Calculations on alpha-quartz silica (0001) (P3121, No. 152) (t_film = 9.1 Å) with PBE+D3(BJ) yield a CBM depth below vacuum of 4.68 eV. In experiments on SiO2 (amorphous), the electron affinity is 0.9 eV (298 K).

With PBE+D3, we obtain for MgZn3O4 (010) (Amm2, No. 38) (t_film = 11.9 Å) a CBM depth below vacuum of 5.82 eV.

Calculations on a 2D slab of CdTeMoO6 (P-421m, No. 113) (1L) with rev-vdW-DF2 yield a CBM depth below vacuum of 5.03 eV.

Calculations on CsLuS2 (11-20) (R-3m, No. 166) (t_film = 6.0 Å) with r2SCAN yield a CBM depth below vacuum of 1.82 eV.

Calculations on the (001) surface of rock-salt CsBr (Fm-3m) (3.6 Å film) with PBEsol yield a CBM depth below vacuum of 1.33 eV.

Calculations on Ga5PAs4 (11-20) (R3m, No. 160) (t_film = 8.1 Å) with r2SCAN yield a CBM depth below vacuum of 3.92 eV.

Calculations on a 2D slab of boron nitride (P-6m2, No. 187) (1L) with HSE06@PBE yield a CBM depth below vacuum of 0.99 eV. As measured, BN (cubic, F-43m) has an electron affinity of -0.3 eV.

With rev-vdW-DF2, we obtain for a 2D slab of SnPtS4 a CBM depth below vacuum of 5.07 eV.

With PBE0@PBE, we obtain for the (001) surface of beta-TaNO (P21/c) (5.2 Å film) a CBM depth below vacuum of 3.74 eV.

With r2SCAN+D3(BJ), we obtain for a sheet of Mg3ICl5 (P31m) (2 layers) a CBM depth below vacuum of 1.82 eV.

With HSE06@PBE, we obtain for hexagonal gallium phosphide (11-20) (t_film = 3.8 Å) a CBM depth below vacuum of 3.54 eV. As measured, GaP (F-43m) has an electron affinity of 3.8 eV.

Calculations on theta-alumina (001) (t_film = 11.0 Å) with PBEsol yield a CBM depth below vacuum of 4.06 eV. Experimentally, Al2O3 (phase not stated) has an electron affinity of 1.92 eV.